First-principles data

Within PBE, AsKMg [P4/nmm] (biaxial ε$_∥$ = +3%, (100) plane) is found to have a lowest ω$_{opt}$(Γ) (< 0 if imaginary) of 90.83 cm-1.
CoNiSi4 [R-3m] (-1% biaxial strain in the (0001) plane) was studied in PBEsol, where its V/N equals 12.5 Å3/atom.
ordered LiTa$_{0.5}$Nb$_{0.5}$O$_3$ [C2] (+3% strain applied along the [001] axis) was studied in PW91 (remark: doubtful), where its hole effective mass (harmonic mean over directions) equals 1.614 m_0.
Within PBEsol, As$_2$Mn$_2$PtRu [Pmn2$_1$] (cell parameters taken from Mn$_2$RuPtP$_2$) is found to have an average nearest-neighbor distance ⟨d$_{NN}$⟩ of 2.336 Å and an avg. NN distance at the As site (9 neighbors) of 2.483 Å.
BNT [R3] was studied in PBEsol, where its lowest ω$_{opt}$(Γ) (< 0 if imaginary) equals 104.3 cm-1, its average high-frequency dielectric constant equals 6.741, its mean long-wavelength refractive index equals 2.596 and its refractive index difference n$_e$ − n$_o$ equals -0.210. In experiments on Na0.5Bi0.5TiO3 (alloy, R3c), the refractive index is 2.346 (film, at 2066 nm, ellipsometry).
Within RPBE, a sheet of ScInS3 (remark: doubtful) is found to have an EA of 4.14 eV.
A sheet of molybdenum(IV) telluride was studied in Stillinger-Weber (force field), where its average two-dimensional elastic modulus E$_{2D}$ equals 80.39 N/m.
N$_5$Nb$_3$V$_2$ [R$\bar{3}$m] (at 6 GPa) was studied in PBEsol, where its V/N equals 9.5 Å3/atom.